| Compound | Symmetry | System | experimental value | Functional | Remark | Result |
|---|---|---|---|---|---|---|
| ZrGeO4 | - | thin (001)-oriented layer, ~10 Å thick, outermost O replaced by Se | - | PBE0@PBE | - | ionization potential 5.56 eV |
| LaPd2Sb2 | P4/nmm | neutral Sb vacancy (5-fold site), 30-atom cell, from the pure elements | - | r2SCAN | doubtful: it includes the strain energy of another functional's geometry | formation enthalpy 2.69 eV |
| SnPtS4 | - | 2D sheet | - | HSE06 | - | calculated bandgap energy 2.17 eV |
| wurtzite GaP(10-10) surface | - | 13.3 Å thick layer | GaP (P63mc): band gap 2.19 eV (nanostructure, film, 10 K, photoluminescence excitation) | HSE06@PBE | - | calculated bandgap energy 2.03 eV |
| TiMo | Cmmm | (010) surface, 4.6 Å film | - | r2SCAN | doubtful: it includes the strain energy of another functional's geometry | surface energy per unit area 2.42 J/m² |
| 3R-TaS2 | R3m, no. 160 | - | TaS2 (hexagonal): formation enthalpy -354 kJ/mol, or -1.223 eV/atom (298 K) | PET-MAD-S 1.6 (machine-learned potential) | doubtful: it includes the strain energy of another functional's geometry | enthalpy of formation -1.21 eV per atom |
| NbV2As | Ama2 | - | - | PBEsol | - | average DOS within approximately ±0.4 eV of the Fermi level 0.674 states/eV per atom |
| AgSe | F-43m | - | - | PBEsol | - | average DOS within approximately ±0.2 eV of the Fermi level 0.852 states/eV per atom; average vF 5.253 10⁵ m/s |
| InAlPAs | P3m1 | (11-20) surface, 4.1 Å film | - | PET-OMat-S (machine-learned potential) | - | surface energy per unit area 0.43 J/m² |
| Ti2Pd3 | Cmcm | (001) surface, 4.6 Å film | - | MEAM (force field) | - | surface energy per unit area 1.95 J/m² |
| PtPdSi2 | Pmc2_1, no. 26 | - | - | r2SCAN | - | average DOS within approximately ±0.4 eV of the Fermi level 0.238 states/eV per atom |
| ZrPI | P3m1, no. 156 | - | - | PBE+D3(BJ) | - | atomic volume 26.3 A^3/atom |
| Li2Sr6SbAsO12 | R-3 | - | - | r2SCAN | - | calculated bandgap energy 3.77 eV |
| PbTe | Fm-3m, no. 225 | - | volume 33.61 Å³/atom (298 K, diffraction) | LDA | - | atomic volume 32.5 A^3/atom |
| 1T-HfSe2 | P-3m1 | sheet, 2 layers | - | rev-vdW-DF2 | - | E_vac − E_CBM 5.23 eV |
| Mg2CdZn3O6 | P3m1 | B substituting for Zn (site 1 of 3), 1 in 9 | - | PBEsol | - | a-axis lattice constant 3.306 Å; cell length c 15.31 Å; average bond length at the dopant site (4 nearest neighbors) 1.511 Å; change in average atomic volume -3.677 % |